PbFCl-type ZrOS, -1% uniaxial deformation along [110]
functional: PET-OMAD-S (machine-learned potential)
lowest optical phonon at the zone centre (negative if imaginary): 162.1 cm⁻¹

Sr₂ZrNbO₆ [P4/mmm, no. 123]
functional: SevenNet-0 (machine-learned potential)
lowest optical phonon at the zone centre (negative if imaginary): -38.65 cm⁻¹

rock-salt SnSb [Fm-3m], +1% uniaxial strain along [001]
functional: LDA
lowest optical phonon at the zone centre (negative if imaginary): 63.47 cm⁻¹

Tl [P6₃/mmc, no. 194], -1% equibiaxial strain in (0001)
functional: PBEsol
remark: doubtful: the k-mesh, or the interpolation on it, may be too coarse
lowest optical phonon at the zone centre (negative if imaginary): 30.83 cm⁻¹

MgZn5Se3Te3 [P3m1]
functional: PBEsol
lowest optical phonon at the zone centre (negative if imaginary): 22.95 cm⁻¹

La₂ScAlO₆ [P4/mmm, no. 123]
functional: SevenNet-0 (machine-learned potential)
lowest optical phonon at the zone centre (negative if imaginary): -104.2 cm⁻¹

zinc-blende BeSe [F4̄3m, no. 216], -2.4% uniaxial deformation along [111]
functional: PBE+D3(BJ)
lowest optical phonon at the zone centre (negative if imaginary): 524.8 cm⁻¹
mean electronic relative permittivity: 6.088
long-wavelength refractive index (mean over directions): 2.467
birefringence (extraordinary less ordinary index): -0.019
experiment: unstrained BeSe (F-43m): electronic permittivity 6.1

ordered Ba₀.₅Sr₀.₅In₂Sb₂ [P3̄m1, no. 164]
functional: PET-OMat-S (machine-learned potential)
lowest optical phonon at the zone centre (negative if imaginary): 24.62 cm⁻¹

ZrV₄N₅ [Immm, no. 71]
functional: GFN1-xTB (tight binding)
remark: doubtful: it relaxed to a cell whose proportions differ from the given one's by over 8%
lowest optical phonon at the zone centre (negative if imaginary): -60.54 cm⁻¹

Ba₂FeMoSe₆ [I4/m, no. 87]
functional: PET-OMat-S (machine-learned potential)
lowest optical phonon at the zone centre (negative if imaginary): -115.6 cm⁻¹

marcasite-type FeP₂
functional: MACE-MPA-0 (machine-learned potential)
lowest optical phonon at the zone centre (negative if imaginary): 206.0 cm⁻¹

wurtzite InSb [P63mc], +0.8% uniaxial strain along [1-100]
functional: PBE+D3
lowest optical phonon at the zone centre (negative if imaginary): 22.58 cm⁻¹

HfSnO₄ [Cmmm, no. 65], 2.5 GPa
functional: PBEsol
lowest optical phonon at the zone centre (negative if imaginary): 111.0 cm⁻¹
mean electronic relative permittivity: 4.495

Fe₄As [P4̄3m, no. 215]
functional: PET-OMat-S (machine-learned potential)
lowest optical phonon at the zone centre (negative if imaginary): -91.27 cm⁻¹

hexagonal-diamond Ge [P63/mmc], +2.4% uniaxial strain along [11-20]
functional: r2SCAN
lowest optical phonon at the zone centre (negative if imaginary): 55.24 cm⁻¹

rutile HfO₂
functional: r2SCAN
lowest optical phonon at the zone centre (negative if imaginary): 100.4 cm⁻¹

Pb₄P [I4/mmm, no. 139]
functional: PBE
lowest optical phonon at the zone centre (negative if imaginary): 15.32 cm⁻¹

MoAg [Cmmm, no. 65], -1% equibiaxial strain in (100)
functional: PBE
lowest optical phonon at the zone centre (negative if imaginary): 91.06 cm⁻¹

Ag2H6SeSO10 [P1]
functional: MACE-MPA-0 (machine-learned potential)
lowest optical phonon at the zone centre (negative if imaginary): 34.21 cm⁻¹

Al4PAs2Sb [R3m], -0.5% uniaxial strain along [0001]
functional: MACE-MPA-0 (machine-learned potential)
lowest optical phonon at the zone centre (negative if imaginary): 53.36 cm⁻¹

ordered Hf₀.₅Ti₀.₅O₂ [I4̄m2, no. 119]
functional: RPBE
lowest optical phonon at the zone centre (negative if imaginary): -182.8 cm⁻¹

cubic WO₃, -0.5% equibiaxial strain in (001)
functional: AM05
lowest optical phonon at the zone centre (negative if imaginary): -293.3 cm⁻¹

tetragonal WSi₂
functional: WC
lowest optical phonon at the zone centre (negative if imaginary): 258.1 cm⁻¹

BaAgBi [P63/mmc], at 1 GPa
functional: r2SCAN
lowest optical phonon at the zone centre (negative if imaginary): 36.22 cm⁻¹